Simulation summary

SevenNet-0 (machine-learned potential) gives HfGeO4 (P-421m) a G_Hill of 100.2 GPa, an E_VRH of 257.1 GPa, a C11 of 255.6 GPa, a C12 of 150.4 GPa, a C13 of 144.9 GPa and a C33 of 426.1 GPa.
PET-OMAD-S (machine-learned potential) predicts that Mg2SnSiAs4 (I-4) has a volume of 25.4 Å^3/atom.
SevenNet-l3i5 (machine-learned potential) predicts that Sn2GeSiO8 (Pm) (-3% biaxial strain in the (001) plane) has a strain energy per atom of 18.19 meV per atom and an average in-plane stress (σ_xx + σ_yy)/2 (tensile > 0) of -9.206 GPa.
DFT-PBEsol predicts that YTe (P-6m2) has a DOS near E_F (about ±0.2 eV) of 1.314 states/eV per atom and an average Fermi velocity of 2.741 10⁵ m/s.
DFT (LDA) predicts that a nanosheet of Mo2SeS3 (remark: doubtful) has an ionization energy of 5.79 eV.
vdW-DF gives MgZnO2 (Pmc21) (under +1.5% shear between [001] and [100]) a strain energy per atom of 0.375 meV per atom and a shear stress τ of 0.640 GPa.
DFT-PBE predicts that Y2TaNbO8 (C222) has a distance from Y to its farthest first-shell neighbor of 2.165 Å.
DFT-PBEsol predicts that In2PF (P4/nmm) has a calculated bandgap of 0.00 eV.
DFT-PBE predicts that Hf2TiMoSi4 (Pmmm) (at 3 GPa) has a distance from Si to its farthest first-shell neighbor of 3.022 Å and a volumetric change of -2.140 %.
Experiment gives unstrained YOF (R-3m) a = 3.798, c = 18.886 Å (powder X-ray diffraction). Experiment gives unstrained YOF (rhombohedral, R-3m) a density of 5.23 g/cm³ (powder, X-ray density, X-ray diffraction). DFT-PBEsol gives rhombohedral YOF (R-3m) (-2.4% biaxial strain parallel to (0001)) a lattice parameter a of 3.671 Å, a length of lattice vector c of 19.21 Å, a crystallographic density D_x of 5.507 g/cm³, a mean NN distance of 2.259 Å, a d_min(F–first shell) of 2.377 Å and a distance from F to its farthest first-shell neighbor of 2.697 Å.
DFT-PBEsol gives Si2Mo2CN (Cmmm) a DOS near E_F (about ±0.2 eV) of 0.551 states/eV per atom.
HSE06+D3(BJ) gives CsPbI3 (P4/mbm) (on the lattice of CsSnI3) a calculated E_g^dir of 2.064 eV.
DFT-PBEsol gives Mg4TiN4 (P-43m) a volume of 12.3 Å^3/atom.
revPBE gives Ga7AlP8 (P3m1) (-1% biaxial strain parallel to (0001)) a calculated E_g^dir of 1.490 eV.
Experimentally, unstrained TiO2 (anatase, I41/amd) has a hole mass of 0.8 m_e. GFN1-xTB (tight binding) predicts that TiO2(B) (C2/m) (+2% uniaxial strain along [010], other dimensions held) (remark: doubtful) has a harmonic mean of the directional hole effective masses of 4.581 mₑ.
Measurements on FePt (P4/mmm) find an ordered moment of 2.8 μB (for Fe, by neutron diffraction, on a bulk sample). LDA (VWN) gives L10 FePt (+1% biaxial strain parallel to (001)) a DOS near E_F (about ±0.2 eV) of 0.701 states/eV per atom, an average Fermi velocity of 4.790 10⁵ m/s, a DOS spin polarization near E_F of -33.35 % and a maximum local spin moment of 2.847 Bohr magnetons.